DFT results

Formula  Symmetry  Case  Functional  Remark  Result  experiment
the reaction CH2CHCH* → C2H2* + CH2* on Cu(111)  -  -  optB88-vdW//rev-vdW-DF2  not checked against measurements  reaction energy with each species adsorbed separately 1.05 eV  -
CH2C adsorbed on Si-terminated ZrSi2(021) (axes c < a < b)  -  -  rev-vdW-DF2  this method missed its lab check  formation energy (reference species: CH4(g), H2(g)) 2.18 eV  -
second transition state (TS2) in the mechanism by which HCl cleaves the Hf–O bond of Hf(OH)2F-OHf(OH)3 (a cluster representing HfO2) in water  -  3 further explicit waters, etchant at 1 mol/L, its parts already together, a path on which the metal first binds the new group; at this point: Hf-O breaks  B3LYP-D4/C-PCM  -  Hf-O bond distance (bond to the leaving group) 3.270 Å; imag. freq. (abs. value) 108 1/cm  -
orthorhombic Si2N2O (disilicon dinitride oxide)  Cmc21, orthorhombic  Na_i, in the lowest-energy configuration along its migration path  DFT-r2SCAN  not checked against measurements  lowest principal value of the elastic dipole tensor for q = +1, EF = E_VBM (positive = expansive) -1.5 eV; intermediate principal value of the force dipole tensor (elastic dipole, positive for dilation of the crystal) in the +1 charge state, EF at the valence band top -1.3 eV; largest eigenvalue of the defect force-dipole tensor at charge +1, with the Fermi level at the valence band edge (positive when the defect expands the lattice) 1.6 eV  -
O⁻ + CF3CH2⁺ (rearranged) ion-pair channel of gas-phase OCH2CF3 under electron impact  -  parent molecule: 2,2,2-trifluoroethoxyl radical  PBE0-D3(BJ)//ωB97X-D3(BJ)  not checked against measurements  thermochemical threshold at 0 K 11.49 eV  -
aqueous [Co(C2H7NO)(OH)(H2O)3]⁺  -  octahedral, quartet, ligand bound by 1 alcohol OH and 1 amine N, protonated at coordinated alcohol O; ligand, in any protonation state: ethanolamine  B3LYP-D4/C-PCM with 12 explicit outer waters  -  mean cobalt–amine nitrogen bond length 2.137 Å; mean bond length from Co to the ligand's alcohol OH 2.220 Å; Co–O(H) bond length (avg.) 2.043 Å; average Co–OH₂ bond length 2.173 Å; number of H-bonds donated to outer-shell waters 7; number of hydrogen bonds donated to the solute by outer-shell water molecules 5  -
cubic Mo3Si (trimolybdenum silicide)  Pm-3n, cubic  -  PBEsol on rescaled r²SCAN geometries  not checked against measurements  bulk ballistic conductance per unit area along [1-10] at 300 K 0.771 ×10¹⁵ S/m²  -
gas-phase reaction BBr3 + NH3 → BBr2(NH2) + HBr  -  -  r²SCAN-D4//PBE0-D3(BJ)  not checked against measurements  heat of reaction at 298 K (ΔH, negative if exothermic) -63.7 kJ mol⁻¹  -
saddle point for the gas-phase SiBr4 + AlH3 → SiHBr3 + AlH2Br ligand-exchange reaction  -  step 2 of the 2-step singlet mechanism  ωB97X-D3(BJ)  -  Al–Br distance (bond formed in the reaction) 2.38 Å; Mayer bond order of the Al–Br bond formed in the reaction 0.73  -
W(CH3)Br4* → WBr4* + CH3* on W(110)  -  -  harmonic transition-state theory on RPBE//rev-vdW-DF2  the saddle has no imaginary mode on a rigid slab; a reactant or product has no intact minimum; further bonds break past the saddle  common logarithm of the rate constant of the back reaction in s⁻¹ per site, at 300 °C and unit coverages 5.9  -
Lu-doped wurtzite GaN with Lu on 50% of cation sites  -  cell and ions relaxed to zero stress, single Ga24Lu24N48 SQS cell  DFT-PBEsol  the same calculation in HSE06 missed its lab check  calculated bandgap (counting any defect levels) 1.99 eV  -
3rd TS for Si-C cleavage with HF2⁻(aq) as the etching species and the Si(NH2)3-CH2SiH3 cluster standing in for SiCN  -  3 further explicit waters, etchant at 1 mol/L, associative path; at this point: Si-C breaks and H transfer  B3LYP-D4/C-PCM  -  Si-C bond distance (bond to the leaving group) 2.961 Å; imag. freq. (abs. value) 240 1/cm  -
Y-doped wurtzite Al0.67Sc0.33N with Y on 4.17% of cation sites  -  fully relaxed, one Al30Sc16Y2N48 SQS, uniform switching through the layered hexagonal (P6_3/mmc) structure  r²SCAN+rVV10  -  volume per cation site at the transition state 22.51 Å3; c/a ratio at the saddle point 1.278; calculated bandgap (at the transition state) 1.81 eV  -
a-Si3N4 with 4.3 NH2/nm² and 4.3 NH/nm²  -  reaction Ru(tmm)(CO)3 → Ru(tmm)(CO)2* + CO (Ru(tmm)(CO)3 = tricarbonyl(trimethylenemethane)ruthenium) at a full inhibitor layer of methanesulfonic acid (bound by MeSO3H + NH2* → CH3SO3* + NH3; 3.4 per nm²), less one molecule per cell,, 10 Pa gas pressure, 1.16 nm² cell  transition-state theory on r²SCAN+rVV10  not checked against measurements; an unconfirmed saddle; its edge-sharing tetrahedra may be unusually reactive; one patch of a glass that a learned potential made; the slab has a lower form; with estimated vibrations  log₁₀ of the Arrhenius prefactor for the surface reaction starting from the adsorbed state, in s⁻¹, at 250 °C 13.5; log10 k_fwd (k_fwd in s⁻¹, adsorbed reactant) at 250 °C -5.3  -
F-terminated Si(100)-(2×1) (one F per dimer atom)  -  etch step (*Si)2(*SiF)SiF + H2O(g) → (*Si)2SiF(OH) + *SiHF (H2O breaking the Si-Si dimer bond), lateral cell size: 1.18 nm²  HSE06-D3(BJ)//r²SCAN+rVV10 with a ωB97M-V cluster correction  r2SCAN+rVV10 missed its lab check on barriers  activation energy Ea with respect to the adsorbed reactant state 1.15 eV; relative TS energy (separated reactants = 0) 0.68 eV; reverse barrier height 2.02 eV  -
low-density amorphous InGaZnO4 (5.24 g/cm³)  -  O atom (bonded to 3 In and 1 Zn; 3.16 Å from the defect) at an O vacancy holding two H (charge 0; as two H on metals; the missing O was bonded to 1 In, 1 Ga and 1 Zn; nearest metals Ga at 1.7 Å, Zn at 1.8 Å, In at 2.7 Å, Zn at 2.8 Å and In at 3.5 Å)  HSE06 on r²SCAN geometries  such values missed their lab check; a learned potential made the glass  ¹⁷O quadrupolar coupling constant C_Q 3.18 MHz  -
L12 LuGa3  -  -  RPBE  not checked against measurements  λe-ph 0.640; electron–phonon transport coupling parameter 0.637; logarithmically averaged phonon energy ħω_log 11.5 meV  electron–phonon coupling constant 0.55 (cubic AuCu3-type, single crystal, by McMillan's formula, specific heat with McMillan inversion)
zinc-blende SiGe  -  H_i–V_Si center, an ordered alloy, charge 0, spin 1/2, about Cs symmetry, nucleus: Si with 4 Ge at 2.40 to 2.41 Å, 2.4 Å from the atom with the most spin, mean of 2 alike  PBEsol on HSE06 geometries  -  spin density integrated over the atom's Voronoi cell 0.040 electrons  -
clean (111) surface of rhodium  -  etch step HCl(g) → Cl (on 3 Rh) + H (on 3 Rh) (HCl breaking its H-Cl bond), in-plane supercell area: 0.99 nm2  r²SCAN+rVV10  not checked against measurements; no saddle was found; r2SCAN+rVV10's magnetism here may be an artefact  activation barrier relative to the initial state 0.00 eV  -
gaseous RuMe(CO)  -  name: carbonyl(methyl)ruthenium  ωB97X-D3(BJ)  -  E_ZPE 1.180 eV; harmonic wavenumber of the lowest-frequency vibration 107 1/cm; harmonic wavenumber of the highest-frequency mode 3107 1/cm  -
elementary step MoO2Cl2* → MoO2Cl* + Cl* on the Si termination of tetragonal MoSi2(112) at 7.3 nm⁻² O precoverage  -  periodic surface cell of 1.24 square nanometres  harmonic transition-state theory on optB88-vdW//rev-vdW-DF2  the same calculation in rev-vdW-DF2 missed its lab check on clean surfaces' barriers; the surface itself rearranges; an adsorbed state may be short-lived; it may split as it lands; the layer has a lower arrangement that the search missed; may include a further rebuilding of the surface; may be too fast, as any rise to the separated fragments isn't counted  log10 of the forward rate coefficient in s⁻¹ at 200 °C 11.0; log10 of the forward rate coefficient in s⁻¹ at 300 °C 11.3; log10 of the forward rate coefficient in s⁻¹ at 400 °C 11.5  -
cyclo[CCHCHCHCH] adsorbed on Si-terminated CoSi2(111) precovered with 2.0 Co(Cp) per nm²  -  1.49 nm² cell  RPBE//rev-vdW-DF2  the same calculation in rev-vdW-DF2 missed its lab check on clean surfaces; the clean surface's cell may differ in width  ΔΔE_ads vs. clean surface (positive = weaker binding) 0.47 eV  -
fluorinated (-111)-oriented slab of monoclinic HfO2 with 18.3 × 10¹⁴ fluorine atoms per cm²  -  ligand transfer F* + SiCl2(CH3)2 → Cl* + SiFCl(CH3)2, which hands Cl to a top Hf atom (originally bonded to 5 F and 3 O), in-plane supercell area: 1.31 nm2  ωB97M-V//r²SCAN+rVV10  r2SCAN+rVV10 missed its lab check on barriers; a lower path may exist; the starting site has a lower form; the surface is metastable, as it has a lower form  energy barrier from the adsorbed state 1.33 eV; transition-state energy vs. reactants at infinite separation 0.73 eV; backward barrier from an intermediate 0.63 eV  -
fluorine substituting for oxygen in amorphous indium gallium oxide with In:Ga = 1:1  -  at an O site with original bond lengths of 1.88 and 1.90 Å (Ga–O) and 2.18 Å (In–O)  DFT-HSE06  a learned potential made the glass; not checked against measurements; one site in one model; may include the glass's own relaxation  (+/−) thermodynamic transition level below the conduction band edge -0.66 eV  -
clean (110) surface of InP following HF adsorption to a coverage of 2.0 molecules/nm²  -  in-plane supercell area: 1.47 nm2  r²SCAN+rVV10  a rebuilt layer, which a real surface needn't reach  mean net atomic charge (Bader) before modification, surface In that gains 1 added F neighbors 0.89 e; Q_Bader (mean, after modification) of surface In bonded to 1 added F 1.15 e; mean d(In–P) of intact back bonds, pre-modification, surface In receiving 1 added F 2.525 Å; mean d(In–P) of intact back bonds, post-modification, surface In with 1 added F 2.556 Å  -
dissociation of gaseous Rh(O2CH)2 into Rh(O2CH) and O2CH  -  -  B2GP-PLYP-D3(BJ)//ωB97X-D3(BJ)  not checked against measurements  energy required to break the bond at T = 0 K 4.02 eV  -
reaction in water of the HF2⁻ anion with the silicon nitride model compound SiH(OH)2-NHSiH3 to break the Si–N bond  -  3 added explicit waters, c(etchant) = 1 mol/L, along the associative path  ωB97M-V/C-PCM//B3LYP-D4  this method missed its lab check; in ωB97M-V/SMD it lies below a neighboring minimum, so is no barrier from that side  TS3 free energy vs. free reactants (Si-N bond rupture, 25 °C) -8.5 kJ mol⁻¹  -
LaAlO3 perovskite  -  I4/mcm film in (001) orientation, strained -2% along both in-plane directions, a ≤ b in the pseudocubic basis  DFT-PBEsol  not checked against measurements  lattice parameter along the a axis 3.704 Å; unit-cell edge length b 3.704 Å; length of lattice vector c 3.850 Å; formula unit volume Vfu 52.82 Å3; average cation–anion–cation bond angle between linked octahedra 169.9 degrees  -
amorphous mixed oxide of indium, gallium and zinc in the atomic proportions 1:3:6  -  Zn atom (neighbours O at 1.88, 1.88, 2.11 and 2.25 Å; nearest metal Ga at 2.99 Å; 2.56 Å from the defect) at an O vacancy (charge +2; the missing O was bonded to 1 Ga and 2 Zn; nearest metals Ga at 1.8 Å, Zn at 2.6 Å, Zn at 3.0 Å, Zn at 3.3 Å and Zn at 3.5 Å)  LAK ΔSCF on r²SCAN geometries  not checked against measurements; a learned potential made the glass; includes a lasting rearrangement of the glass; without the cell's charged background, about 0.2 eV higher per unit of positive charge  zinc 2p core-level binding energy minus its mean value in the film without defects 0.34 eV  -
cleavage of CHCHCHC(C)CH* into CHCHCH* and CHCC* on δ-Ni2Si(100) terminated by Ni (axis convention b < a < c)  -  -  harmonic transition-state theory on RPBE//rev-vdW-DF2  -  log10 of the forward rate coefficient in s⁻¹ at 200 °C -2.2; log10 of the forward rate coefficient in s⁻¹ at 300 °C 0.6; log10 of the forward rate coefficient in s⁻¹ at 400 °C 2.5; common logarithm of the rate constant of the back reaction in s⁻¹ per site, at 300 °C and unit coverages 1.9  -
clean RuAl(110)  -  surface Al atom (bonded to 6 Ru and 3 Al, and to Cl of the adsorbate; level with the adsorbate-free surface's top heavy atom; one of 2 alike) beside reacted SiMe2Cl2 (split into C2H6Si (on Ru) and 2 × Cl (on Al and Ru)), surface concentration Γ = 1.00 nm⁻²  RPBE ΔSCF on r²SCAN+rVV10 geometries  its lab check passed, but had no case like this; other products may be lower  aluminum 2p3/2 core-electron binding energy shift (ΔCEBE) from the same level in the substrate 0.59 eV  -
gaseous WOI2  -  10 Pa in 100 Pa of N2  unimolecular rate theory on PBE0-D3(BJ)  the same calculation in ωB97M-V missed its lab check on main-group rates  lg(k_upper / s⁻¹) at 100 °C, one-step unimolecular decomposition, sum over channels -30.9; lg(k_upper / s⁻¹) at 200 °C, one-step unimolecular decomposition, sum over channels -21.8; lg(k_upper / s⁻¹) at 300 °C, one-step unimolecular decomposition, sum over channels -16.0; lg(k_upper / s⁻¹) at 400 °C, one-step unimolecular decomposition, sum over channels -11.9  -